1. PdFe (Pm-3m): EAM (force field) (remark: not the ground state) Voigt–Reuss–Hill shear modulus 42.67 GPa, VRH-averaged elastic modulus E 118.2 GPa, stiffness matrix element C11 186.7 GPa, stiffness matrix element C12 162.0 GPa, stiffness matrix element C44 91.29 GPa, isotropic Poisson ratio (VRH) 0.384
2. Cu7Mo3Ti3 (No. 160): EAM (force field) Voigt–Reuss–Hill shear modulus 56.85 GPa, VRH-averaged elastic modulus E 150.4 GPa, stiffness matrix element C11 242.0 GPa, stiffness matrix element C12 108.7 GPa, stiffness matrix element C13 87.18 GPa, stiffness matrix element C33 225.9 GPa
3. CoSrNO2 (No. 123): PET-OMat-S (machine-learned potential) Voigt–Reuss–Hill shear modulus 45.57 GPa, VRH-averaged elastic modulus E 120.2 GPa, stiffness matrix element C11 158.7 GPa, stiffness matrix element C12 86.15 GPa, stiffness matrix element C13 80.92 GPa, stiffness matrix element C33 182.2 GPa
4. Ga4P2AsSb (No. 160): DFT-PBE Voigt–Reuss–Hill shear modulus 37.03 GPa, VRH-averaged elastic modulus E 92.37 GPa, stiffness matrix element C11 113.0 GPa, stiffness matrix element C12 39.99 GPa, stiffness matrix element C13 28.23 GPa, stiffness matrix element C33 129.0 GPa
5. CsKBrI (P4mm): DFT-PBEsol Voigt–Reuss–Hill shear modulus 4.79 GPa, VRH-averaged elastic modulus E 12.40 GPa, stiffness matrix element C11 20.18 GPa, stiffness matrix element C12 13.40 GPa, stiffness matrix element C13 4.07 GPa
6. polar orthorhombic HfO2 (No. 29): DFT-r2SCAN Voigt–Reuss–Hill shear modulus 118.9 GPa, VRH-averaged elastic modulus E 302.8 GPa, isotropic Poisson ratio (VRH) 0.274, longitudinal wave velocity of the polycrystalline aggregate 6.037 km/s, isotropic aggregate VS 3.369 km/s [observed: HfO2 (P21/c): shear modulus 109.2 GPa (powder, sonic resonance at room temperature); HfO2 (monoclinic, P21/c): Young's modulus 240 GPa (298 K); HfO2 (phase not stated): Poisson's ratio 0.25 (bulk value)]
7. TaWGe2Si2 (No. 99): MACE-MPA-0 (machine-learned potential) Voigt–Reuss–Hill shear modulus 122.4 GPa, VRH-averaged elastic modulus E 297.9 GPa, stiffness matrix element C11 298.2 GPa, stiffness matrix element C12 129.2 GPa, stiffness matrix element C13 87.18 GPa, stiffness matrix element C33 377.3 GPa
8. NiPtFe6 (No. 123): EAM (force field) (remark: doubtful: it relaxed to a cell whose proportions differ from the given one's by over 8%) Voigt–Reuss–Hill shear modulus 79.44 GPa, VRH-averaged elastic modulus E 209.6 GPa, stiffness matrix element C11 338.2 GPa, stiffness matrix element C12 84.25 GPa, stiffness matrix element C13 164.7 GPa, stiffness matrix element C33 234.7 GPa
9. TaTiC2 (No. 123): PET-OMAD-S (machine-learned potential) Voigt–Reuss–Hill shear modulus 171.1 GPa, VRH-averaged elastic modulus E 423.9 GPa, stiffness matrix element C11 489.2 GPa, stiffness matrix element C12 217.1 GPa, stiffness matrix element C13 100.0 GPa, stiffness matrix element C33 623.7 GPa
10. FeMgZnH6 (No. 216): MACE-MPA-0+D3(BJ) (machine-learned potential) Voigt–Reuss–Hill shear modulus 59.71 GPa, VRH-averaged elastic modulus E 155.4 GPa, stiffness matrix element C11 205.9 GPa, stiffness matrix element C12 92.86 GPa, stiffness matrix element C44 61.92 GPa, isotropic Poisson ratio (VRH) 0.302
11. CuZr (No. 221): PET-OMat-S (machine-learned potential) Voigt–Reuss–Hill shear modulus 23.69 GPa, VRH-averaged elastic modulus E 66.47 GPa, stiffness matrix element C11 126.2 GPa, stiffness matrix element C12 108.3 GPa, stiffness matrix element C44 44.34 GPa [observed: CuZr (amorphous): shear modulus 31.25 GPa (metallic glass), Young's modulus 85.3 GPa (293 K)]
12. NbTaCu6Se8 (No. 111): PET-OMAD-S (machine-learned potential) Voigt–Reuss–Hill shear modulus 21.90 GPa, VRH-averaged elastic modulus E 54.66 GPa, stiffness matrix element C11 75.38 GPa, stiffness matrix element C12 16.59 GPa, stiffness matrix element C13 16.58 GPa, stiffness matrix element C33 75.07 GPa
13. NbZrC2 (No. 123): PET-OMAD-S (machine-learned potential) Voigt–Reuss–Hill shear modulus 154.3 GPa, VRH-averaged elastic modulus E 383.3 GPa, stiffness matrix element C11 442.0 GPa, stiffness matrix element C12 198.3 GPa, stiffness matrix element C13 98.92 GPa, stiffness matrix element C33 555.4 GPa [observed: Zr0.5Nb0.5C (alloy, Fm-3m): Young's modulus 451 GPa (before irradiation)]
14. hexagonal ZnSe: PBE+D3(BJ) Voigt–Reuss–Hill shear modulus 26.76 GPa, VRH-averaged elastic modulus E 70.30 GPa, stiffness matrix element C11 100.9 GPa, stiffness matrix element C12 49.47 GPa, stiffness matrix element C13 35.55 GPa [observed: ZnSe (F-43m): shear modulus 29.1 GPa; ZnSe (zincblende, F-43m): Young's modulus 67 GPa]
15. LaOH (No. 70): MACE-MPA-0 (machine-learned potential) Voigt–Reuss–Hill shear modulus 31.59 GPa, VRH-averaged elastic modulus E 83.90 GPa
16. Au3Co3Fe2 (No. 47): EAM (force field) Voigt–Reuss–Hill shear modulus 47.80 GPa, VRH-averaged elastic modulus E 130.7 GPa
17. GaAl5P3As3 (P3m1): GFN1-xTB (tight binding) Voigt–Reuss–Hill shear modulus 32.98 GPa, VRH-averaged elastic modulus E 85.05 GPa, stiffness matrix element C11 119.5 GPa, stiffness matrix element C12 45.65 GPa, stiffness matrix element C13 37.11 GPa, stiffness matrix element C33 127.6 GPa
18. Eu2InAl3 (R-3m): MACE-MPA-0 (machine-learned potential) Voigt–Reuss–Hill shear modulus 43.62 GPa, VRH-averaged elastic modulus E 99.33 GPa, stiffness matrix element C11 102.5 GPa, stiffness matrix element C12 17.29 GPa, stiffness matrix element C13 18.53 GPa, stiffness matrix element C33 98.71 GPa
19. TaHfSi4 (No. 22): PET-OMat-S (machine-learned potential) Voigt–Reuss–Hill shear modulus 106.2 GPa, VRH-averaged elastic modulus E 260.9 GPa
20. YP (Fm-3m): PET-OMat-S (machine-learned potential) Voigt–Reuss–Hill shear modulus 56.19 GPa, VRH-averaged elastic modulus E 137.3 GPa, stiffness matrix element C11 192.8 GPa, stiffness matrix element C12 27.25 GPa, stiffness matrix element C44 43.16 GPa
21. HfSe2 (No. 122): DFT-PBEsol (remark: doubtful: it relaxed to a cell whose proportions differ from the given one's by over 8%) Voigt–Reuss–Hill shear modulus 7.91 GPa, VRH-averaged elastic modulus E 20.16 GPa, stiffness matrix element C11 21.16 GPa, stiffness matrix element C12 6.29 GPa, stiffness matrix element C13 15.15 GPa
22. PtCoGeSi (No. 6): PET-OMat-S (machine-learned potential) Voigt–Reuss–Hill shear modulus 68.36 GPa, VRH-averaged elastic modulus E 179.6 GPa
23. Sn2GeSi (No. 156): RPBE (remark: doubtful) Voigt–Reuss–Hill shear modulus 31.30 GPa, VRH-averaged elastic modulus E 76.69 GPa, stiffness matrix element C11 93.37 GPa, stiffness matrix element C12 26.92 GPa, stiffness matrix element C13 17.82 GPa, stiffness matrix element C33 106.7 GPa
24. α-CdSO4 (Pmn21): SevenNet-l3i5 (machine-learned potential) Voigt–Reuss–Hill shear modulus 22.05 GPa, VRH-averaged elastic modulus E 58.04 GPa